Computed values

revPBE run on silicon(IV) selenide in No. 122 finished: theoretical smallest direct gap = 2.596 eV
DFT-PBE run on MoSi2-type HfPd2 finished: lowest optical phonon frequency at Γ (imaginary shown as negative) = 129.4 cm^-1
r2SCAN+SOC run on SnWO5 in No. 26, +2% axial strain in the [001] direction finished: mean atomic volume = 16.0 Å³/atom
DFT-PBEsol run on tungsten triselenide in No. 2 finished: mean atomic volume = 22.5 Å³/atom
HSE06@PBE run on ordered Mg0.75Zn0.25Se in No. 123 finished: theoretical smallest direct gap = 1.651 eV
PW91 run on rock-salt NaBr in Fm-3m, +1.5% biaxial strain in the (001) plane finished: lowest optical phonon frequency at Γ (imaginary shown as negative) = 110.2 cm^-1
DFT-PBE run on MnFeAs in No. 189 finished: mean atomic volume = 13.1 Å³/atom; vs measured: volume = 13.38 Å³/atom (diffraction)
PBE+D3 run on Al2AsP in P3m1, -1.5% biaxial strain in the (10-10) plane finished: mean atomic volume = 21.4 Å³/atom
DFT (LDA) run on ReSSe in P-6m2 finished: electronic density of states near the Fermi level (within about 0.2 eV) = 0.838 states/eV per atom
WC run on NiCoIn in No. 194 finished: electronic density of states near the Fermi level (within about 0.2 eV) = 1.281 states/eV per atom, spin polarization near EF = -47.89 %, largest on-site spin moment = 0.778 μ_B
PET-OMat-S (machine-learned potential) run on zinc-blende gallium bismide, +1.6% axial strain in the [001] direction finished: energy difference ΔE with respect to the unstrained lattice = 1.083 meV per atom, axial stress under uniaxial loading (tensile positive) = 0.599 GPa
rSCAN run on Nb3WO8 in No. 65, at 3 GPa finished: electronic density of states near the Fermi level (within about 0.4 eV) = 0.409 states/eV per atom